orthorhombic GaBAsSb (space group Pmm2), P = 1.5 GPa | r2SCAN | volume: 20.1 Å³ per atom
monoclinic In2STe2 (space group Cc) | PBEsol | volume: 32.5 Å³ per atom
tetragonal Ti6Mo3WAl2 (space group I4mm) | BEEF-vdW | volume: 16.2 Å³ per atom
magnesite (MgCO3), ε_biax = +1.5% in the (0001) plane | PET-OMat-S (machine-learned potential) | volume: 9.8 Å³ per atom [experiment: unstrained MgCO3 (R-3c): volume = 9.31 Å³/atom (diffraction)]
hexagonal LaCu2Ga3 (space group P6/mmm) | SG4 | volume: 16.9 Å³ per atom
cubic CoGeSi (space group F-43m) | PBEsol | volume: 13.5 Å³ per atom
Ta3NbN4 (space group Pmm2) | SevenNet-0 (machine-learned potential) | volume: 11.0 Å³ per atom
monoclinic ZrSe2Br2 (space group C2/m), ε_biax = -1.2% in the (001) plane | r2SCAN+D3(BJ) | volume: 27.1 Å³ per atom
tetragonal LaLuScCu3 (space group I4/mmm) | r2SCAN | volume: 19.8 Å³ per atom
monoclinic Ba2BiNbO6 (space group C2/m), uniaxial strain ∥ [001]: +0.8% | MACE-MPA-0+D3(BJ) (machine-learned potential) | volume: 16.2 Å³ per atom
Ga2Al3Sb5 (space group Imm2) | LDA | volume: 28.1 Å³ per atom
trigonal BAl3N2As2 (space group P3m1) | r2SCAN | volume: 14.7 Å³ per atom